L12 TiPt₃
functional: MEAM (force field)
cell volume per atom: 15.3 Å³ per atom
lab value: volume 14.80 Å³/atom (diffraction)

UCd₂O₅ (C2/c, no. 15), neutral Uᵢ center, 32-atom cell
functional: HSE06
calculated ε(lowest unoccupied) − ε(highest occupied): 1.142 eV
net spin magnetisation per cell: 6 μ_B
highest spin magnetic moment among all atomic sites: 1.768 μ_B

Hf₃Ir₂Au₃ (P6̄2m, no. 189)
functional: r2SCAN+SOC
remark: doubtful
density of electronic states g(E) within roughly 0.4 eV on either side of the Fermi level: 0.452 states/eV per atom

CoPt₂Ni₃ (Cm, no. 8)
functional: MACE-MPA-0 (machine-learned potential)
lowest optical phonon frequency at Γ (imaginary shown as negative): 94.71 cm-1